Computed values

Formula & Space group & Method & Remark & Result & experiment \\
\hline
Rb5AuPoO2 & No. 123 & r2SCAN+rVV10 & - & calculated direct band gap 1.28 eV; calculated band-gap energy (incl. SOC) 1.05 eV & - \\
HfVF6 & No. 225 & r2SCAN+U & - & calculated direct band gap 3.22 eV; calculated band-gap energy (incl. SOC) 3.07 eV & - \\
RbKCrO3 & No. 2 & hybrid DFT (HSE06) & - & calculated direct band gap 3.43 eV & - \\
Na2GaAlTe4 & No. 82 & r2SCAN+rVV10 & - & calculated direct band gap 2.33 eV; calculated band-gap energy (incl. SOC) 1.93 eV & - \\
CaCuN & No. 131 & hybrid DFT (HSE06) & - & calculated direct band gap 1.43 eV; calculated band-gap energy (incl. SOC) 1.37 eV & - \\
C8H6N2 & P212121 & hybrid DFT (HSE06) & - & calculated direct band gap 3.68 eV; calculated band-gap energy (incl. SOC) 3.61 eV & - \\
hexagonal LaCl3 & No. 176 & hybrid DFT (HSE06) & - & calculated direct band gap 5.77 eV; calculated band-gap energy (incl. SOC) 5.70 eV & band gap 7.0 eV \\
BaCr(PO4)2 & No. 12 & hybrid DFT (HSE06) & - & calculated direct band gap 1.92 eV & - \\
AgSn2(PO4)3 & R-3 & hybrid DFT (HSE06) & - & calculated direct band gap 4.54 eV; calculated band-gap energy (incl. SOC) 4.45 eV; calculated smallest direct gap including spin–orbit coupling (SOC) 4.45 eV & - \\
NaPaOS2 & Cmcm & hybrid DFT (HSE06) & - & calculated direct band gap 1.94 eV; calculated band-gap energy (incl. SOC) 1.89 eV; calculated smallest direct gap including spin–orbit coupling (SOC) 1.89 eV & - \\
K3TlAc2O6 & No. 12 & hybrid DFT (HSE06) & - & calculated direct band gap 2.93 eV; calculated band-gap energy (incl. SOC) 2.69 eV; calculated smallest direct gap including spin–orbit coupling (SOC) 2.70 eV & - \\
C8H7F3O & No. 19 & hybrid DFT (HSE06) & - & calculated direct band gap 5.51 eV; calculated band-gap energy (incl. SOC) 5.16 eV & - \\
C12H4Cl4S4 & No. 14 & hybrid DFT (HSE06) & - & calculated direct band gap 3.16 eV; calculated band-gap energy (incl. SOC) 3.16 eV & - \\
Zn(IO3)2·2H2O & No. 2 & r2SCAN+rVV10 & - & calculated direct band gap 4.03 eV; calculated band-gap energy (incl. SOC) 3.69 eV & - \\
Li2Fe(HPO4)(PO4) & P21 & hybrid DFT (HSE06) & - & calculated direct band gap 3.95 eV & - \\
NaMnPuBr6 & No. 163 & r2SCAN+U+rVV10 & - & calculated direct band gap 1.09 eV; calculated band-gap energy (incl. SOC) 0.94 eV & - \\
Ba2FeRuO6 & No. 225 & GW (G0W0 from r2SCAN) & - & calculated direct band gap 1.63 eV; spectral weight of the quasiparticle peak at the VBM 0.69; Z(CBM) 0.68 & - \\
Ca2(O2)Cl2 & No. 12 & hybrid DFT (HSE06) & - & calculated direct band gap 5.26 eV; calculated band-gap energy (incl. SOC) 5.03 eV & - \\
PbPmInBr6 & No. 163 & r2SCAN+rVV10 & 4f levels left out & calculated direct band gap 3.33 eV & - \\
Sr(BrO3)2 & Cc & GW (G0W0 from r2SCAN) & - & calculated direct band gap 7.60 eV; spectral weight of the quasiparticle peak at the VBM 0.78; Z(CBM) 0.83; calculated band-gap energy (incl. SOC) 7.56 eV; calculated smallest direct gap including spin–orbit coupling (SOC) 7.56 eV & - \\
Cs2CrBr2Cl2 & No. 64 & hybrid DFT (HSE06) & - & calculated direct band gap 3.22 eV & - \\
Rb6SeBr2Cl2 & C2/m & hybrid DFT (HSE06) & - & calculated direct band gap 2.46 eV; calculated band-gap energy (incl. SOC) 2.39 eV & - \\
RbNa2AgO2 & No. 58 & DFT (r2SCAN) & - & calculated direct band gap 2.29 eV & - \\
Rb3PdF6 & P21/c & hybrid DFT (HSE06) & - & calculated direct band gap 3.03 eV & - \\